trigonal Pb5Bi2S8 [P-3m1] by HSE06 hybrid DFT => computed bandgap energy 0.93 eV
YbNbO4 [C2/c] by r2SCAN meta-GGA => computed bandgap energy 0.90 eV [lab value: optical gap = 4.9 eV (from a fit with excitons, not a Tauc plot, at room temperature, by diffuse reflectance, on a powder)]
monoclinic LaAs5O9 [Cm] by G0W0 with spin-orbit coupling => computed bandgap energy 3.53 eV
MgHgTe2 [R3m] by HSE06 hybrid DFT => computed bandgap energy 1.03 eV
Sm3GaO6 [Cmc21] by GW (G₀W₀@HSE06) (remark: 4f levels left out) => computed bandgap energy 6.26 eV
In3AlSb4 [P-43m] by HSE06 hybrid DFT => computed bandgap energy 0.84 eV
hexagonal Fe3Al2Ge [P6_3/mmc] by r2SCAN meta-GGA => computed bandgap energy 0.00 eV
triclinic Cu5Cr2O10 [P-1] by r2SCAN+U => computed bandgap energy 0.56 eV
GaAlN2 [P3m1] by GW (G₀W₀@HSE06) => computed bandgap energy 5.01 eV
beta-Li3PO4 [Pmn2_1] by HSE06 hybrid DFT => computed bandgap energy 8.01 eV [lab value: Li3PO4 (Pnma): optical gap = 8.37 eV (single crystal, 78 K, optical absorption edge at K = 100 cm-1)]
cubic Rb2KSbF6 [Fm-3m] by HSE06 hybrid DFT => computed bandgap energy 5.22 eV
trigonal CsCu3O2 [P-3m1] by HSE06 hybrid DFT => computed bandgap energy 2.79 eV
tetragonal Cu2MgSnTe4 [I-42m] by HSE06 hybrid DFT => computed bandgap energy 0.91 eV
alpha-MnMoO4 by r2SCAN+U => computed bandgap energy 2.66 eV
trigonal WSeS [P-3m1] by G0W0 with spin-orbit coupling => computed bandgap energy 1.22 eV [lab value: WSeS (P3m1): optical gap = 1.89 eV (film, 1 layer, 4 K, reflectance contrast and photoluminescence)]
marcasite-type OsP2 by GW (G₀W₀@r2SCAN) => computed bandgap energy 1.20 eV [lab value: optical gap = 1.2 eV (ceramic, 298 K, approximate, sintered sample, diffuse reflectance)]
tetragonal Nb5Te4 [I4/m] by r2SCAN meta-GGA => computed bandgap energy 0.00 eV
SrPr2Si2S8 [Cc] by DD-RSH-CAM (remark: 4f levels left out) => computed bandgap energy 4.35 eV
Mg2Al2SiO5(OH)4 [P21] by HSE06 hybrid DFT => computed bandgap energy 7.20 eV
tetragonal Si2BP [P-4m2] by r2SCAN meta-GGA => computed bandgap energy 0.00 eV
TeCl [C2/m] by HSE06 hybrid DFT => computed bandgap energy 1.52 eV
Ca3AlN3 [P21/c] by HSE06 hybrid DFT => computed bandgap energy 3.64 eV
In2AlN3 [Cmc21] by HSE06 hybrid DFT => computed bandgap energy 2.06 eV
tetragonal La2SbTe3 [P4/nmm] by r2SCAN+rVV10 => computed bandgap energy 0.00 eV